Calculated properties

According to VASP (PBEsol with hybrid band edges), cubic BN doped with beryllium to a concentration of 10^18.8 cm⁻³ and grown at 1400 °C and anion share 1 has a log10 of the hole concentration in cm⁻³ of 16.33, a common logarithm of the compensating charge per cubic centimetre of 16.13 and a solute supersaturation Δμ of 0.674 eV. According to DFT (PBE), HgNi2S2 (space group I4/mmm) has an average volume per atom of 23 A^3/atom. According to r2SCAN meta-GGA, ScTlF6 (space group R-3) has a conduction-band effective mass of 0.98 m₀. At the r2SCAN meta-GGA level, rhombohedral holmium oxyfluoride shows a density of 8.62 g cm⁻³ and a ΔE vs. competing phases of -27 meV/atom. When HoOF (phase not stated) is measured, the density is 8.4 g/cm³. According to HSE06 hybrid DFT, scheelite-type KTcO4 (space group I41/a) has a computed Eg of 4.8 eV. At the r2SCAN+rVV10 level, rock-salt lanthanum monoselenide (space group Fm-3m) shows a density of 6.44 g cm⁻³, an E_coh of 5.74 eV per atom and a N(EF) of 0.62 per eV per atom. Measurements on it find a cohesive energy of 1062 kJ/mol (extrapolated to 0 K from high temperature, Knudsen effusion mass spectrometry). According to DFT (PBEsol), a 10 um, 4E16/cm3 doped 3C-GaN drift region has a formation energy with respect to the binary compounds of 6.5 meV/atom. According to VASP (PBEsol with hybrid band edges), 4H-SiC grown at T = 1550 °C with anion share 1 and doped with Al to 10^17.75 cm^-3 has a log10 of the hole concentration in cm⁻³ of 15.72, a common logarithm of the compensating charge per cubic centimetre of 12.69 and a solute supersaturation Δμ of -1.06 eV. At the r2SCAN meta-GGA level, the (100) surface of La4NiN (space group C2/m) (no spin) shows an E_surf of 0.7 J/m2. According to r2SCAN meta-GGA, Al6AcBa (space group P4/nmm) has an average volume per atom of 25 A^3/atom. At the r2SCAN meta-GGA level, ZrTiCo2 (space group Fm-3m) shows a surface energy weighted by Wulff facet area fractions of 2.10 J/m2, an ECS flatness of 1, a degree of elongation of the equilibrium particle shape of 1 and a formation energy at a particle size of 5 nm of -0.068 eV per atom. According to r2SCAN+rVV10, chalcopyrite CuBS2 has a ΔEf of -0.5 eV per atom. According to r2SCAN meta-GGA, Al4CoTc (space group Cmmm) has a ΔEf of -0.5 eV per atom. According to r2SCAN+rVV10, ReTaO6 (space group C2) has a ΔEf of -2.3 eV per atom. According to r2SCAN meta-GGA, the BiAuLa (110) surface (space group F-43m) has an E_surf of 0.5 J/m2. At the r2SCAN meta-GGA level, LaNiP (space group I41md) shows a ΔEf of -1.3 eV per atom. At the r2SCAN, with faces that a learned potential relaxed and DFT didn't level, LuSF (space group R-3m) shows an E_form of a 5 nm particle from MLFF-relaxed slabs not re-relaxed in DFT of -3.101 eV per atom. According to DFT (PBE), the (0001) surface of BaAgP (space group P63/mmc) has an E_surf of 0.7 J/m2. At the DFT (PBE) level, the Be2PtIr (210) surface (space group Fm-3m) shows an E_surf of 2.6 J/m2. According to r2SCAN meta-GGA, lithium tungstate (Li2WO4) (space group R-3) has an electron self-trapping energy of 1.08 eV, a depth of the electron polaron state below the conduction band minimum of 2.41 eV and a depth of the self-trapped electron level on W of 2.41 eV. At the r2SCAN meta-GGA level, the Tl4CdPt3Rb2 (0001) surface (space group P6/mmm) shows an E_surf of 0.0 J/m2. According to DFT (PBE), Rh2KP2 (space group I4/mmm) has a ΔEf of -0.8 eV per atom. At the r2SCAN meta-GGA level, matlockite-type strontium fluorobromide (space group P4/nmm) shows an average volume per atom of 22 A^3/atom. According to r2SCAN meta-GGA, the (010) surface of Ba2MgSn2 (space group Cmcm) has an E_surf of 0.3 J/m2. At the DFT (PBEsol) level, NiZrP (space group P-6m2) shows a magnetic moment per atom of 0.0 μB per atom. At the r2SCAN+rVV10 level, CrTiO5 (space group Cc) shows a ΔEf of -2.4 eV per atom. At the r2SCAN meta-GGA level, PaAlO4 (space group I4_1/a) shows an average volume per atom of 12 A^3/atom. According to G0W0@r2SCAN, tungsten trioxide (WO3) (space group Pnma) has a computed Eg^G₀W₀ of 2.79 eV. When WO3 (monoclinic) is measured, the band gap is 2.6 eV (approximate value). At the HSE06 hybrid DFT level, cubic thorium dioxide shows an average volume per atom of 14 A^3/atom. In experiments on it, the volume is 14.57 Å³/atom (diffraction). According to r2SCAN meta-GGA, the Sc2ThBaSi2 (001) surface (space group P4/nmm) has an E_surf of 0.2 J/m2. According to our DFT code (r2SCAN), GaAs doped to 10^19.3 cm⁻³ with zinc, grown at 720 °C in 10^−1 bar of hydrogen with the anion chemical potential a fraction 0.45 of the way from the anion-poor to the anion-rich limit, and subsequently annealed at 550 °C has a log10 of the hole concentration in cm⁻³ of 19.30, an acceptor ionization energy EA of 0.0222 eV and a solute supersaturation Δμ of -0.536 eV. According to r2SCAN meta-GGA, ZrLaN2 (space group R-3m) has a computed Eg of 0.0 eV.